Calculated properties

Q: What does HSE06+D3(BJ) give for tetragonal OI₂ (I4₁/amd, #141) (remark: without LO-TO splitting)?
A: The highest optical phonon frequency at Γ is 567 cm-1.

Q: What does PBEsol give for LaPdP (P63/mmc) (remark: without LO-TO splitting)?
A: The highest optical phonon frequency at Γ is 287 cm-1.

Q: What does HSE06 give for MoAl5 (Amm2) (remark: without LO-TO splitting)?
A: The highest optical phonon frequency at Γ is 357 cm-1.

Q: What does HSE06 give for hexagonal Mo₂CSi (P6₃/mmc, #194) (on the lattice of Ti2CSi) (remark: without LO-TO splitting)?
A: The highest optical phonon frequency at Γ is 610 cm-1.

Task: estimate the SevenNet-l3i5 (machine-learned potential) result for triclinic FeNbVO₆ (P1, #1) (remark: doubtful: it relaxed to a cell whose proportions differ from the given one's by over 8%; without LO-TO splitting).
Answer: highest optical phonon frequency at Γ 924 cm-1

Task: estimate the MACE-MPA-0 (machine-learned potential) result for tetragonal Fe₃CoPd₂ (P4/mmm, #123) (remark: without LO-TO splitting).
Answer: highest optical phonon frequency at Γ 227 cm-1

Task: estimate the PBEsol result for orthorhombic HfSc₃Ir₂ (Fmm2, #42) (remark: without LO-TO splitting).
Answer: highest optical phonon frequency at Γ 239 cm-1

Q: What does r2SCAN give for tetragonal BaSrBiF (P4/nmm, #129) (on the lattice of BaCaBiF) (remark: without LO-TO splitting)?
A: The highest optical phonon frequency at Γ is 218 cm-1.

Task: estimate the PBEsol result for tetragonal CaRu₂Al₃ (P4/mmm, #123) (remark: without LO-TO splitting).
Answer: highest optical phonon frequency at Γ 375 cm-1

Task: estimate the r2SCAN result for rhombohedral CdTl₄Sb₄Te (R3m, #160) (remark: without LO-TO splitting).
Answer: highest optical phonon frequency at Γ 155 cm-1

Q: What does PBEsol give for monoclinic dilanthanum trisulfide (La₂S₃) (C2/m, #12) (remark: without LO-TO splitting)?
A: The highest optical phonon frequency at Γ is 264 cm-1.

Task: estimate the r2SCAN result for MgZn3Se4 (Pmm2) (remark: without LO-TO splitting).
Answer: highest optical phonon frequency at Γ 306 cm-1

In experiments on BN (R3m), the highest zone-centre phonon is 1366 cm⁻¹ (rhombohedral, ABC stacking, powder, Raman spectroscopy).
Task: estimate the GFN1-xTB (tight binding) result for r-boron nitride (R3m, #160) (remark: without LO-TO splitting).
Answer: highest optical phonon frequency at Γ 1255 cm-1

Task: estimate the HSE12 result for eta-Ti₃N₂ (R3̄m, #166) (at 20 GPa) (remark: without LO-TO splitting).
Answer: highest optical phonon frequency at Γ 650 cm-1

Task: estimate the PBEsol result for orthorhombic ScIn₂AlN₄ (Cmmm, #65) (remark: without LO-TO splitting).
Answer: highest optical phonon frequency at Γ 645 cm-1

Task: estimate the rVV10 result for monoclinic Sb₄O₂S₂TeSe (Cm, #8) (remark: without LO-TO splitting).
Answer: highest optical phonon frequency at Γ 540 cm-1

Task: estimate the r2SCAN+D3(BJ) result for CsCdBiBr6 (P312) (remark: without LO-TO splitting).
Answer: highest optical phonon frequency at Γ 163 cm-1

Task: estimate the r2SCAN result for rhombohedral Na₃ZnF₆ (R3, #146) (remark: without LO-TO splitting).
Answer: highest optical phonon frequency at Γ 453 cm-1

Task: estimate the PBEsol result for rhombohedral Mg₂Zn₃S₃Te₂ (R3m, #160) (remark: without LO-TO splitting).
Answer: highest optical phonon frequency at Γ 357 cm-1

Q: What does PBEsol give for tetragonal V₃Mn₂Fe (P4/mmm, #123) (remark: without LO-TO splitting)?
A: The highest optical phonon frequency at Γ is 327 cm-1.

Q: What does PBEsol give for Y2ScInN4 (Cmmm) (-3% uniaxial strain along [010], other dimensions held) (remark: without LO-TO splitting)?
A: The highest optical phonon frequency at Γ is 654 cm-1.

Q: What does HSE06 give for tetragonal MoPt₃Al₂ (P4/mmm, #123) (on the lattice of MoRh3Al2) (remark: without LO-TO splitting)?
A: The highest optical phonon frequency at Γ is 385 cm-1.

Q: What does PBEsol give for orthorhombic Cu₅Ga (Cmmm, #65) (+1% biaxial strain in the (001) plane) (remark: without LO-TO splitting)?
A: The highest optical phonon frequency at Γ is 239 cm-1.

Task: estimate the PET-OMat-S (machine-learned potential) result for tetragonal yttrium dicarbide (I4/mmm, #139) (-2% biaxial strain in the (001) plane) (remark: without LO-TO splitting).
Answer: highest optical phonon frequency at Γ 1633 cm-1

Q: What does vdW-DF-C09 give for monoclinic PdGeS₄ (P2/m, #10) (remark: without LO-TO splitting)?
A: The highest optical phonon frequency at Γ is 351 cm-1.

Task: estimate the PET-MAD-S 1.6 (machine-learned potential) result for tetragonal AuCu₂SbS₄ (I4̄2m, #121) (+2% uniaxial strain along [001]) (remark: without LO-TO splitting).
Answer: highest optical phonon frequency at Γ 315 cm-1

Task: estimate the HSE06 result for tetragonal Hf₂MoAu (P4/mmm, #123) (remark: without LO-TO splitting).
Answer: highest optical phonon frequency at Γ 206 cm-1

Q: What does PET-OMat-S (machine-learned potential) give for orthorhombic Ir₅Tl (Cmmm, #65) (on the lattice of Pt5Tl) (remark: without LO-TO splitting)?
A: The highest optical phonon frequency at Γ is 161 cm-1.

Measurements on unstrained CaO (Fm-3m) find a highest zone-centre phonon of 311 cm⁻¹.
Q: What does r2SCAN+D3(BJ) give for burnt lime (CaO) (-0.8% uniaxial strain along [110]) (remark: without LO-TO splitting)?
A: The highest optical phonon frequency at Γ is 301 cm-1.

Task: estimate the PET-OMAD-S (machine-learned potential) result for monoclinic BaK₂SnS₂Se₂ (C2, #5) (remark: without LO-TO splitting).
Answer: highest optical phonon frequency at Γ 338 cm-1

Q: What does PBEsol give for trigonal TaWSiC₃ (P3m1, #156) (remark: without LO-TO splitting)?
A: The highest optical phonon frequency at Γ is 747 cm-1.

Task: estimate the PBEsol result for orthorhombic Hf₂TiAlC₄ (Pmmm, #47) (remark: without LO-TO splitting).
Answer: highest optical phonon frequency at Γ 716 cm-1